## rhombohedral GaAl4As4Bi (No. 160)
MACE-MPA-0 (machine-learned potential) results
lowest zone-center optical phonon frequency (negative if imaginary): 34.44 cm^-1

## orthorhombic MoVB4 (No. 47)
MACE-MPA-0 (machine-learned potential) results
volume per atom: 8.3 A^3/atom

## PbFCl-type LaOI
DFT (PBEsol) results
remark: doubtful: it relaxed to a cell whose proportions differ from the given one's by over 8%
bulk modulus B: 26 GPa

## tetragonal TiHfO4 (No. 119)
SevenNet-l3i5 (machine-learned potential) results
remark: without LO-TO splitting
highest-frequency Γ mode without LO–TO splitting: 646 cm^-1

## tetragonal HfTaBa2O6 (No. 123)
MACE-MPA-0 (machine-learned potential) results
formation energy from the elements: -3.25 eV atom⁻¹

## hexagonal FeBaO3 (No. 194), under +4.5% shear between [1-100] and [11-20]
DFT (PBEsol) results
avg. NN distance r_NN: 2.054 angstrom
min. Ba–1NN distance: 2.761 angstrom
distance from barium to the furthest atom in its first coordination sphere: 3.016 angstrom

## orthorhombic Ni4Co2FeMn (No. 25)
DFT (PBEsol) results
remark: doubtful: it includes the strain energy of another functional's geometry
formation energy from the elements: -0.02 eV atom⁻¹

## NbPC (R-3m)
r2SCAN meta-GGA results
density of states within about 0.2 eV of the Fermi energy: 0.437 states/eV per atom

## AgHgAsS3 (Cc), -1% biaxial strain in the (001) plane
DFT (PBE) results
lattice parameter along the a axis: 6.717 angstrom
b lattice parameter: 11.40 angstrom
lattice constant c: 7.942 angstrom
density: 5.678 g/cm3
avg. NN distance r_NN: 2.366 angstrom
min. As–1NN distance: 2.277 angstrom
experiment: AgHgAsS3 (Cc): a = 6.643, c = 7.732 Å (X-ray diffraction, on the paper's own axes); unstrained AgHgAsS3 (laffittite, Cc): density = 6.11 g/cm³

## orthorhombic NiPtV (No. 47), biaxial ε_∥ = -1.5%, (001) plane
MACE-MPA-0 (machine-learned potential) results
total energy per atom referenced to zero strain: 8.865 meV atom⁻¹
average in-plane normal stress (+ tensile, − compressive): -7.279 GPa

## monoclinic AlGaIn2S6 (No. 8)
HSE06@PBE results
computed bandgap energy: 1.91 eV

## rock-salt CsCl (No. 225)
DFT (PBEsol) results
density: 3.405 g/cm3
avg. NN distance r_NN: 3.450 angstrom
lattice parameter along the a axis: 6.899 angstrom
average distance from the Cs site to its 6 nearest neighbors: 3.450 angstrom
experiment: density = 3.23 g/cm³ (halite type, high-temperature phase), a = 7.034 Å (rock-salt)

## orthorhombic Au2FeMn (No. 47)
PET-OMat-S (machine-learned potential) results
remark: doubtful: it relaxed to a cell whose proportions differ from the given one's by over 8%
volume per atom: 15.8 A^3/atom

## Al4PAs2Sb (Pmm2), +3% biaxial strain in the (001) plane
DFT (PBEsol) results
conduction-band effective mass: 0.29 mₑ

## tetragonal NbZrN2 (No. 123)
PET-MAD-S 1.6 (machine-learned potential) results
shear modulus (VRH average): 93.65 GPa
isotropic Young's modulus in the Voigt–Reuss–Hill (VRH) scheme: 247.2 GPa
C11: 365.3 GPa
C12: 232.9 GPa
C13: 91.87 GPa
C33: 496.4 GPa

## rhombohedral Gd2SeS (No. 166)
DFT (PBEsol) results
remark: doubtful
density of states within about 0.2 eV of the Fermi energy: 0.702 states/eV per atom

## PdNiTe2Se2 (P2/m)
DFT (PBEsol) results
lattice parameter along the a axis: 4.973 angstrom
b lattice parameter: 3.726 angstrom
lattice constant c: 6.630 angstrom
density: 7.817 g/cm3
avg. NN distance r_NN: 2.486 angstrom
β (conventional cell): 91.30 °

## monoclinic PtGe4Se2Te3 (No. 8)
PET-MAD-S 1.6 (machine-learned potential) results
remark: without LO-TO splitting
highest-frequency Γ mode without LO–TO splitting: 180 cm^-1

## InGaN2 (P3m1), +4.5% biaxial strain in the (0001) plane, other dimensions held
GFN1-xTB (tight binding) results
total energy per atom referenced to zero strain: 32.98 meV atom⁻¹
average in-plane normal stress (+ tensile, − compressive): 7.135 GPa

## PbCaCd2O4 (P4/mmm)
r2SCAN+rVV10 results
remark: doubtful: the gap is so narrow that the bands may be crossed or inverted
computed smallest direct gap: 0.614 eV

## rhombohedral Mn2P2S3Se3 (No. 146), biaxial ε_∥ = +1%, (0001) plane
rev-vdW-DF2 results
largest atomic spin magnetic moment: 4.158 μ_B
total energy per atom referenced to zero strain: 1.511 meV atom⁻¹
average in-plane normal stress (+ tensile, − compressive): 1.191 GPa
experiment: unstrained MnPS1.5Se1.5 (alloy, layered rhombohedral, MnPSe3 type, R-3): ordered moment = 4.37 μB (for Mn, 15 K, neutron magnetic PDF)

## monoclinic Sn2Hf2S7Se (No. 8), biaxial ε_∥ = +2%, (001) plane
HSE06@PBE results
computed bandgap energy: 0.91 eV

## monoclinic Si2CGe (No. 8)
optB86b-vdW results
density of states within about 0.2 eV of the Fermi energy: 0.389 states/eV per atom

## NaCu3O2 (R-3m)
DFT (PBEsol) results
remark: without LO-TO splitting
highest-frequency Γ mode without LO–TO splitting: 663 cm^-1

## hexagonal Al3Hf3C5 (No. 194)
r2SCAN meta-GGA results
lattice parameter along the a axis: 3.319 angstrom
lattice constant c: 27.39 angstrom
density: 8.600 g/cm3
avg. NN distance r_NN: 2.126 angstrom

## hexagonal CdS
HSE06 hybrid DFT results
computed smallest direct gap: 2.275 eV
experiment: band gap = 2.4 eV (295 K)

## Sc3Zr2N3O4 (Immm)
DFT (PBEsol) results
formation energy from the elements: -2.19 eV atom⁻¹

## orthorhombic Al3GaAg2 (No. 47), at 3 GPa
revPBE results
volume per atom: 19.5 A^3/atom

## rhombohedral HgAc4LiGe2 (No. 166)
SCAN results
density of states within about 0.2 eV of the Fermi energy: 0.853 states/eV per atom

## ferroelectric NbLiO3, biaxial ε_∥ = -1.5%, (0001) plane
HSE06@PBE results
computed smallest direct gap: 5.521 eV
experiment: unstrained NbLiO3 (R3c): smallest direct gap = 3.8 eV (single crystal, optical absorption)

## monoclinic ZrGeSi2O8 (No. 10), biaxial ε_∥ = -2%, (100) plane
DFT-LDA results
hole conductivity effective mass (directional harmonic mean): 1.694 mₑ

## low cristobalite (SiO2)
rVV10 results
volume per atom: 13.9 A^3/atom
experiment: volume = 14.27 Å³/atom (diffraction)